First-principles data

Within AM05, ZnZr (No. 164) (on the lattice of MgZr) is found to have a density of states within about 0.2 eV of the Fermi level of 1.010 states/eV per atom and a mean Fermi velocity of 2.856 10⁵ m/s.
Li3BrICl (No. 9) (-0.75% biaxial strain in the (100) plane) was studied in GGA-PBEsol, where its static dielectric constant equals 5.
Within AM05, AuSnSb2 (No. 65) is found to have a lowest optical phonon at the zone centre (negative if imaginary) of 60.49 cm⁻¹.
Within GGA-PBEsol, LiY2AuO2Te2 (P-4m2) (+2.4% uniaxial strain along [100]) is found to have an energy relative to the unstrained cell of 3.804 meV/atom and a uniaxial stress, positive in tension of 2.632 GPa.
Within r²SCAN, TaSi2 (No. 70) (+2.25% shear strain between [100] and [001]) (remark: without LO-TO splitting) is found to have a highest zone-center phonon frequency of 443 cm⁻¹.
Within rVV10, GeAsSe (No. 52) (remark: without LO-TO splitting) is found to have a highest zone-center phonon frequency of 295 cm⁻¹.
KRbCa2AsSb (P4mm) was studied in r²SCAN, where its density equals 2.987 g/cm³, its mean distance to the nearest neighbour equals 3.187 Å, its lattice constant a equals 5.252 Å, its lattice constant c equals 8.092 Å and its mean distance from the K site to its 14 nearest neighbours equals 4.049 Å.
Within WC, Li2MgHgSb2 (P-4m2) (remark: doubtful: the gap is so narrow that the bands may be crossed or inverted) is found to have a calculated band gap of 0.1 eV.
Mn2PtGe (No. 123) (-3.6% uniaxial strain along [100]) was studied in SevenNet-0 (machine-learned potential), where its volume equals 15 Å³ per atom.
TiSiO4 (No. 119) was studied in MACE-MPA-0 (machine-learned potential), where its formation energy equals -2.9 eV per atom.
LuCoF6 (No. 148) was studied in PET-OMat-S (machine-learned potential) (remark: without LO-TO splitting), where its highest zone-center phonon frequency equals 613 cm⁻¹.
PbGaAlO4 (P4/nbm) was studied in LDA (remark: doubtful: it includes the strain energy of another functional's geometry), where its formation energy equals -2.1 eV per atom.
Within LDA, CsCl-type CoSi (Pm-3m) is found to have a formation energy of -0.5 eV per atom. Experimentally, CoSi (P213) has a formation enthalpy of -100 kJ/mol (298 K).
GaAl2BN4 (No. 121) (at 9 GPa) was studied in GGA-PBEsol, where its calculated smallest direct gap equals 2.990 eV.
Within HSE06+D3(BJ), TaWS2Se2 (P3m1) (+1% biaxial strain in the (0001) plane) is found to have a calculated band gap of 0.0 eV.
SnC6Si (No. 156) was studied in GGA-PBEsol, where its volume equals 9 Å³ per atom.
BaFe2C2 (I4/mmm) (-1.5% biaxial strain in the (001) plane) was studied in GGA-PBEsol (remark: without LO-TO splitting), where its highest zone-center phonon frequency equals 641 cm⁻¹.
RbNaMg2As2 (No. 99) was studied in LDA, where its mean electron effective mass equals 0.12 electron masses.
FeMn4Ni4 (No. 139) was studied in MACE-MPA-0 (machine-learned potential) (remark: not the ground state), where its shear modulus (Hill average) equals 86.38 GPa, its Young's modulus (Hill average) equals 200.6 GPa, its elastic constant C11 equals 212.6 GPa, its elastic constant C12 equals -2.17 GPa, its elastic constant C13 equals 71.65 GPa and its elastic constant C33 equals 188.5 GPa.
In6AlP4As3 (R3m) was studied in r²SCAN, where its hole mass (harmonic mean over directions) equals 0.164 m_e.
zincblende InN was studied in GGA-PBEsol, where its volume equals 16 Å³ per atom. In the lab, InN (P63mc) shows a volume of 15.39 Å³/atom (diffraction).
Within HSE06+D3, CuC2N3 (Cmcm) (+1% biaxial strain in the (010) plane) is found to have a calculated smallest direct gap of 4.090 eV, an energy relative to the unstrained cell of 0.093 meV/atom and a mean in-plane stress, positive in tension of 0.348 GPa.
KLiPdCl6 (No. 149) was studied in PET-OMat-S (machine-learned potential), where its volume equals 28 Å³ per atom.
Within r²SCAN, HfNH (No. 216) is found to have a shear modulus (Hill average) of 116.3 GPa, a Young's modulus (Hill average) of 296.8 GPa, an elastic constant C11 of 411.4 GPa, an elastic constant C12 of 126.0 GPa and an elastic constant C44 of 101.4 GPa.